| crystal | space group | system | measured | theory | remark | result |
|---|---|---|---|---|---|---|
| YTe3 | Cmcm | - | - | r2SCAN+rVV10 | - | mass per unit volume 6.50 g/cm³; decomposition energy (negative if stable) -26 meV/atom; cohesive energy (E_coh) 4.03 eV per atom; D(EF) 0.20 per eV per atom |
| La4Pb2Bi | I-42d | H interstitial (H_i) | - | r2SCAN+rVV10 | - | single-atom hydrogen binding energy in the host 0.69 eV; change in cell volume induced by one extra hydrogen atom 2.5 Å^3; change in total magnetization of the cell upon insertion of one H atom -1.1 μ_B |
| CsPbBr3 | Pnma | (101) surface | CsPbBr3 (Pnma): ionisation energy = 5.8 eV (film) | r2SCAN+rVV10 | - | ionization potential (IP) 6.29 eV |
| Zr4BN3 | Cmcm | (010) surface | - | DFT-r2SCAN | - | surface energy per unit area 1.47 J/m² |
| GeSi7 | P-43m | Cu interstitial (Cu_i) | - | a hydrogen-like model (on r2SCAN's band mass) | a hydrogen-like estimate | defect donor level below the conduction band edge 0.03 eV; depth of the defect's deepest level from the nearer band edge 0.03 eV |
| Pt3Bi4Te2 | C2/m | - | - | r2SCAN+D4 | - | cell volume per atom 26.6 Å³ per atom |
| CoSb3C8N8H20F24 | P1 | - | - | r2SCAN+rVV10 | - | calculated band gap 0.68 eV |
| CaRh2Ge2 | I4/mmm | - | - | DFT-r2SCAN | - | compression modulus 113 GPa |
| CaSc2O4 | Pnma | - | - | DFT-r2SCAN | - | energy cost of the most favourable interchange of two atoms of different species 1.70 eV |
| Sr3Ga2O6 | I4/mmm | - | - | HSE06+D3 | - | magnetic moment 0.00 μB per atom |
| Cd2SeS | P3m1 | neutral Se monovacancy (VSe) | - | r2SCAN+rVV10 | - | ΔM_tot per vacancy 0.00 μ_B |
| HfMoAl | Amm2 | - | - | DFT-r2SCAN | - | elongation of the Wulff shape 1.03; Wulff shape flatness 1.034; Wulff-averaged surface energy 2.28 J/m²; 5 nm particle formation energy -0.046 eV per atom; ECS sphericity 0.98 |
| MgIn7Si4F24 | P-43m | - | - | DFT-r2SCAN | - | magnetic moment 0.00 μB per atom |
| CaZn2Te3 | Cc | - | - | r2SCAN+rVV10 | - | compression modulus 36 GPa |
| Na2ZnBr4 | Pnma | - | - | r2SCAN+rVV10 | - | mass per unit volume 3.56 g/cm³; decomposition energy (negative if stable) -2 meV/atom; cohesive energy (E_coh) 2.87 eV per atom |
| MgSb4O8 | P1 | - | - | DFT-r2SCAN | - | magnetic moment 0.00 μB per atom |